[PBEsol+DMFT at 600 K, paramagnetic] SrBiMn2O6 in I4mm: DMFT local moment μ_loc (instantaneous) = 3.578 μB, long-time local moment from DMFT = 3.40 μB, PM-state E_gap (DMFT) = 0.0 eV
[r2SCAN] K3NaRu2O8 in P-3m1: magnetic moment = 0.0 μ_B/atom
[UppASD on a fit to orders in r2SCAN+U] NiMnSc2O6 in P21/c, couplings: orders, transition: Curie, tesla: 5: maximum magnetocaloric entropy change per unit mass at 5 T = 19.6 J/(kg K), peak isothermal entropy change per unit volume in a 5 T field = 99 mJ/(cm³ K)
[r2SCAN] Y2FeRh3 in P63/mmc: B0 = 141 GPa
[r2SCAN] Zn3O(SO4)2 in No. 11: average volume per atom = 12 Å3/atom; vs experiment: volume = 12.29 Å³/atom (diffraction)
[r2SCAN] Na2UO4 in No. 56: magnetic moment = 0.0 μ_B/atom
[HSE06+D3] Sr2(O2)F2 in No. 12: calculated direct gap Eg^dir = 5.92 eV, volumetric mass density = 4.43 g/cc, energy above the convex hull of competing phases = 8 meV per atom
[r2SCAN+U] Sc3VO6 in No. 148: E_form = -3.6 eV per atom
[r2SCAN] NaMn7O12 in Im-3: magnetic moment = 1.3 μ_B/atom
[r2SCAN] LaAg3Ni4O12 in Im-3: B0 = 205 GPa
[r2SCAN] CePd2GaSi in No. 129, (112) surface plane: surface energy σ = 1.2 J/m2
[r2SCAN+DMFT at 600 K with U = 9.2 eV and a fixed double counting, paramagnetic] MgNi2P4 in No. 70, u: 9.2, double counting: fixed, bands: r2scan, kelvin: 600: PM-state E_gap (DMFT) = 0.0 eV, DMFT mass enhancement = 1.18, DMFT Sommerfeld coefficient per mole of formula units = 8.7 mJ/(mol K²), largest persistent on-site moment along one axis in the paramagnetic DMFT solution = 0.07 μB, largest DMFT instantaneous local moment m_inst along the spin quantisation axis = 0.95 μB
[r2SCAN] RuB4 in No. 59: E_form = -0.1 eV per atom
[the RPA on a second structure type (on r2SCAN's orbitals)] CaTiAs2 in No. 166: ΔE_RPA(chalcopyrite) = 327 meV per atom, abs(ΔE_RPA) vs. the chalcopyrite phase = 327 meV per atom
[HSE06] melilite-type Gd2Be2GeO7: calculated Eg = 6.3 eV
[r2SCAN] ZnMnSe2 in No. 160: volumetric mass density = 4.84 g/cc, energy above the convex hull of competing phases = 14 meV per atom, E_coh per atom = 3.32 eV per atom; vs experiment: Zn0.5Mn0.5Se (alloy, wurtzite, P63mc): density = 4.7869 g/cm³ (X-ray density, X-ray diffraction)
[r2SCAN] Ir2InB2 in I4/mmm: B0 = 198 GPa
[r2SCAN+U] PtVO4 in Cmmm: calculated direct gap Eg^dir = 0.12 eV
[AFQMC on cohesion (with the RPA's size correction)] chalcopyrite CuGaSe2 in No. 122: AFQMC atomization energy per atom = 3.58 eV per atom, correlation fraction of the cohesive energy (E_coh^corr/E_coh) = 47 %; vs experiment: cohesive energy = 3.456 eV per atom (heat of atomization)
[r2SCAN+U] Rb2MnO4 in No. 62: E_form = -1.7 eV per atom
[r2SCAN] ZrNbGa in No. 139: shear modulus of elasticity = 49 GPa, Young modulus = 131 GPa
[r2SCAN] Ti5Sn in Cmmm, (100) surface: surface energy σ = 1.8 J/m2
[HSE06] AsSe2 in P21: calculated direct gap Eg^dir = 1.44 eV
[r2SCAN] AgScSe2 in P212121: E_form = -1.3 eV per atom